ordered W₀.₅Mo₀.₅N in I4mm, No. 107
functional: DFT-PBE
volume: 12.1 Å^3/atom

chalcopyrite CdGeAs₂
functional: PET-OMAD-S (machine-learned potential)
volume: 25.0 Å^3/atom

L21 TiFe₂Sn
functional: SevenNet-l3i5 (machine-learned potential)
volume: 13.8 Å^3/atom
measured: volume = 13.96 Å³/atom (diffraction)

HfTiSi4 in Amm2
functional: DFT-PBE
volume: 15.4 Å^3/atom

SiGeC2O8 in P1
functional: MACE-MPA-0 (machine-learned potential)
volume: 12.9 Å^3/atom

CoAl2 in I4/mmm
functional: DFT-PBEsol
volume: 12.6 Å^3/atom

ordered Si₀.₃₇₅Ge₀.₆₂₅ in Amm2, No. 38
functional: GFN1-xTB (tight binding)
volume: 23.4 Å^3/atom

ordered Sn₀.₅Si₀.₅O₂ in I4₁md, No. 109
functional: DFT-PBEsol
volume: 10.0 Å^3/atom

Au1 In2 Sb3 in Imm2, No. 44
functional: DFT-PBEsol
volume: 32.5 Å^3/atom

Cu4 Zn1 in I4/m, No. 87
functional: DFT-PBE
volume: 12.4 Å^3/atom

Ge1 Hf1 O4 in Cmmm, No. 65
functional: DFT-PBEsol
volume: 10.9 Å^3/atom
measured: Ge1 Hf1 O4 (I41/a): volume = 10.34 Å³/atom (diffraction)

Al4 Cu1 Pt1 in I422, No. 97
functional: PET-OMat-S (machine-learned potential)
volume: 15.8 Å^3/atom

C2 Hf1 N4 Ru1 Ti4 in C2, No. 5
functional: PBE+D3(BJ)-ATM
volume: 10.0 Å^3/atom

O3 Pb1 Se1 in P2₁/m, No. 11
functional: DFT (LDA)
volume: 14.9 Å^3/atom
measured: volume = 15.93 Å³/atom (diffraction)

Ga3 In1 P2 Sb2 in Cm, No. 8
functional: SevenNet-0 (machine-learned potential)
volume: 26.4 Å^3/atom

MgZnO2 in R-3m
functional: PW91
volume: 9.9 Å^3/atom

Ba1 O6 Sc1 Sr1 Ta1 in F4̄3m, No. 216
functional: SevenNet-l3i5 (machine-learned potential)
volume: 14.0 Å^3/atom

Bi6Te5Se in P3m1
functional: PBE+D3(BJ)
volume: 32.9 Å^3/atom

N3 Nb1 Ta2 in Imm2, No. 44
functional: DFT-PBEsol
volume: 11.2 Å^3/atom

B2 Fe1 Ni1 in Pmn2₁, No. 31
functional: DFT-PBE
volume: 7.9 Å^3/atom

Au3 Li1 Rb2 in P3̄m1, No. 164
functional: r²SCAN+SOC
volume: 32.1 Å^3/atom

face-centered cubic Th
functional: DFT-r2SCAN
volume: 32.0 Å^3/atom
measured: volume = 32.86 Å³/atom (diffraction)

PtTe2 in P-3m1
functional: DFT-PBE
volume: 25.7 Å^3/atom
measured: volume = 24.43 Å³/atom (diffraction)

Mg1 S4 Si1 Zn1 in Imma, No. 74
functional: MACE-MPA-0 (machine-learned potential)
volume: 19.0 Å^3/atom

Si2GeC in P-4m2
functional: PBE+D2
volume: 14.9 Å^3/atom

Nb1 Pd1 S6 Ta1 in Cm, No. 8
functional: PBE+D3(BJ)
volume: 18.6 Å^3/atom

ordered Cd₀.₅Hg₀.₅S in P3m1, No. 156
functional: DFT-PBEsol
volume: 25.1 Å^3/atom

FeB-type TiSi in Pnma
functional: PET-OMat-S (machine-learned potential)
volume: 14.9 Å^3/atom

MnCuZn2 in P4/mmm
functional: DFT-PBE
volume: 13.2 Å^3/atom

Cs4 Hf1 I12 Zr1 in R3̄m, No. 166
functional: DFT-PBEsol
volume: 42.6 Å^3/atom

ordered Ti₀.₅Zr₀.₅ in Pmmn, No. 59
functional: EAM (force field)
volume: 20.4 Å^3/atom

B2 Nb2 O7 S1 in Cm, No. 8
functional: DFT-PBEsol
volume: 10.0 Å^3/atom